Q: What does LDA give for InGa3Sb2As2 (space group R3m)?
A: The cell volume per atom is 26.3 Å³/atom.

Task: estimate the rVV10 result for WSeTe (space group P-3m1).
Answer: lowest zone-centre optic mode frequency (negative when imaginary) 15.59 cm⁻¹

Q: What does r2SCAN give for CaBi (space group P6_3/mmc)?
A: The a is 4.896 Å, the lattice parameter c is 6.707 Å, the density ρ is 5.942 g/cm³, the average nearest-neighbour interatomic distance is 3.286 Å, the shortest Ca–neighbor distance in the first coordination shell is 3.286 Å and the maximum first-shell bond length around calcium is 3.286 Å.

Task: estimate the GAM result for MgHg4SeTe4 (space group Imm2) (at 2 GPa).
Answer: lowest zone-centre optic mode frequency (negative when imaginary) 10.39 cm⁻¹

Task: estimate the optB88-vdW result for MoTeS4 (space group P2/m).
Answer: calculated bandgap energy 0.00 eV

Task: estimate the PBEsol result for MnAg2 (space group P4/nmm) (at the lattice parameters of TiAg2).
Answer: lowest zone-centre optic mode frequency (negative when imaginary) 50.37 cm⁻¹

Measurements on V2O5 (Pmmn) find a volume of 12.65 Å³/atom (diffraction).
Q: What does rVV10 give for orthorhombic V2O5 (space group Pmmn)?
A: The cell volume per atom is 12.9 Å³/atom.

Task: estimate the optB86b-vdW result for Si2CGe (space group Pmm2).
Answer: electronic density of states near the Fermi level (within about 0.2 eV) 0.109 states/eV per atom

Q: What does PBEsol give for YScCu2Ga2 (space group P-3m1)?
A: The elastic stiffness constant C33 is 145.5 GPa, the elastic stiffness constant C44 is 52.43 GPa, the Poisson's ratio from the Hill-averaged bulk and shear moduli is 0.239, the longitudinal acoustic velocity (polycrystalline average) is 5.301 km/s, the polycrystalline transverse sound velocity is 3.103 km/s and the Θ_D (elastic) is 395.8 K.

Q: What does PET-MAD-S 1.6+D3(BJ) (machine-learned potential) give for ScAl2N3 (space group P3m1) (at a pressure of 8 GPa)?
A: The cell volume per atom is 11.1 Å³/atom.

Measurements on KCo2As2 (I4/mmm) find a band gap of 0 eV (a metal, no gap).
Task: estimate the r2SCAN+rVV10 result for KCo2As2 (space group I4/mmm).
Answer: calculated bandgap energy 0.00 eV

Task: estimate the r2SCAN result for TaNbPt2 (space group C2/m) (+2.4% biaxial strain in the (001) plane) (remark: without LO-TO splitting).
Answer: highest-frequency Γ mode without LO–TO splitting 208 cm⁻¹

Q: What does HSE06 give for YAu2Al2 (space group I4/mmm)?
A: The electronic density of states near the Fermi level (within about 0.2 eV) is 0.397 states/eV per atom.

Task: estimate the PBEsol result for PdTeO4 (space group C2/c) (remark: without LO-TO splitting).
Answer: highest-frequency Γ mode without LO–TO splitting 673 cm⁻¹

Q: What does PET-OMat-S (machine-learned potential) give for Cs2GeCl5Br (space group I4mm) ([110] axis strained by +1.6%, remaining dimensions unchanged) (remark: without LO-TO splitting)?
A: The highest-frequency Γ mode without LO–TO splitting is 280 cm⁻¹.

Q: What does MACE-MPA-0 (machine-learned potential) give for KRbLaYTe4 (space group P2/m)?
A: The shear modulus (VRH average) is 13.55 GPa, the modulus of elasticity (Hill average) is 34.06 GPa, the highest Γ-point phonon frequency of the simulation cell is 153.7 cm⁻¹, the Poisson's ratio from the Hill-averaged bulk and shear moduli is 0.257, the longitudinal acoustic velocity (polycrystalline average) is 3.012 km/s and the polycrystalline transverse sound velocity is 1.723 km/s.

Q: What does BEEF-vdW give for ZrTi3Mo6Cr2 (space group R3m) (at the lattice parameters of Hf3ZrMo6Cr2)?
A: The electronic density of states near the Fermi level (within about 0.4 eV) is 0.809 states/eV per atom.

Task: estimate the r2SCAN result for VRuCuZn (space group F-43m).
Answer: cell volume per atom 13.0 Å³/atom

Task: estimate the PBEsol result for La3Bi6SbAs2 (space group C2/m) (+1% (010) biaxial strain, out-of-plane dimension fixed).
Answer: lowest zone-centre optic mode frequency (negative when imaginary) 24.67 cm⁻¹

Task: estimate the PBEsol result for LiYPtPb (space group F-43m) (at the lattice parameters of LiYPtSn).
Answer: calculated bandgap energy 0.63 eV

Q: What does PET-MAD-S 1.6 (machine-learned potential) give for BaCa2I2Br4 (space group C2)?
A: The cell volume per atom is 39.4 Å³/atom.

Q: What does r2SCAN give for HfNi2P2 (space group P-3m1)?
A: The cell volume per atom is 14.0 Å³/atom.

Task: estimate the HSE06 result for RuCu2 (space group Cmcm).
Answer: electronic density of states near the Fermi level (within about 0.4 eV) 0.556 states/eV per atom

Task: estimate the r2SCAN result for ordered In0.2Ga0.8As (space group I-4m2).
Answer: CBM effective mass 0.04 m₀